{"formula": "orthorhombic Ge2Si", "sg": "Imma, #74", "xc": "QSGW with the vertex", "band gap by QSGW with the vertex [eV]": 1.12, "least direct gap by QSGW with the vertex [eV]": 1.14}
{"formula": "orthorhombic zinc tungsten nitride (Zn3WN4)", "sg": "Pmn21, #31", "xc": "QSGW with the vertex", "band gap by QSGW with the vertex [eV]": 4.30, "least direct gap by QSGW with the vertex [eV]": 4.54, "experiment": "band gap = 4.0 eV (powder, diffuse reflectance)"}
{"formula": "monoclinic ordered Sb2Te0.5Se2.5", "sg": "P2/m, #10", "xc": "QSGW with the vertex", "band gap by QSGW with the vertex [eV]": 0.60, "least direct gap by QSGW with the vertex [eV]": 0.60}
{"formula": "trigonal YCdAsSe", "sg": "P3m1, #156", "xc": "QSGW with the vertex", "band gap by QSGW with the vertex [eV]": 2.06, "least direct gap by QSGW with the vertex [eV]": 2.43}
{"formula": "chalcopyrite ZnGeAs2", "xc": "QSGW with the vertex", "band gap by QSGW with the vertex [eV]": 1.18, "least direct gap by QSGW with the vertex [eV]": 1.18, "experiment": "band gap = 1.15 eV, band gap = 1.15 eV (chalcopyrite, at Γ)"}
{"formula": "Sr3Be2O3Te2", "sg": "R32", "xc": "QSGW with the vertex", "band gap by QSGW with the vertex [eV]": 4.52, "least direct gap by QSGW with the vertex [eV]": 4.71}
{"formula": "tetragonal LiAg2SbS4", "sg": "I-4, #82", "xc": "QSGW with the vertex", "band gap by QSGW with the vertex [eV]": 2.26, "least direct gap by QSGW with the vertex [eV]": 2.26}
{"formula": "rhombohedral indium oxide (In2O3)", "sg": "R-3m, #166", "xc": "QSGW with the vertex", "band gap by QSGW with the vertex [eV]": 3.45, "least direct gap by QSGW with the vertex [eV]": 3.45, "experiment": "In2O3 (Ia-3): band gap = 2.7 eV"}